Simulation summary

HfSi [P63/mmc] was studied in LAK (remark: doubtful: the k-mesh, or the interpolation on it, may be too coarse), where its electronic DOS in a window of about ±0.2 eV centered on the Fermi energy equals 0.257 states/eV per atom and its Fermi velocity averaged over the Fermi surface equals 6.015 10⁵ m/s. In experiments on unstrained Cu1 I1 Te2 (P21/c), the optical gap is 1.2 eV (single crystal, 298 K, spectral reflectance). monoclinic Cu1 I1 Te2 [#14] (+2.25% [001]/[010] shear strain) was studied in PBEsol+D3(BJ), where its calculated direct gap Eg,dir equals 0.827 eV. monoclinic Al8 As1 P7 [#8] was studied in MACE-MPA-0+D3(BJ) (machine-learned potential), where its heat of formation equals -0.6 eV per atom. Ti2NbVN4 [C2/m] was studied in r2SCAN meta-GGA, where its calculated VBM–CBM gap equals 0.0 eV. Within SCAN, cubic perovskite CsCaF3 is found to have a heat of formation of -3.8 eV per atom. Experimentally, unstrained SiO2 (P3221) has a volume of 12.55 Å³/atom (diffraction). α-quartz SiO2 (under biaxial strain of -0.75% in the (11-20) plane) was studied in Tersoff (force field), where its volume per atom equals 14 Å3/atom. rhombohedral Cr1 F12 K4 Pt1 [#166] (under biaxial strain of +1.5% in the (0001) plane) was studied in r2SCAN meta-GGA, where its volume per atom equals 16 Å3/atom. Within SevenNet-l3i5 (machine-learned potential), trigonal As1 Ga1 In1 Sb1 [#156] (under biaxial strain of -0.8% in the (10-10) plane) is found to have a volume per atom of 30 Å3/atom.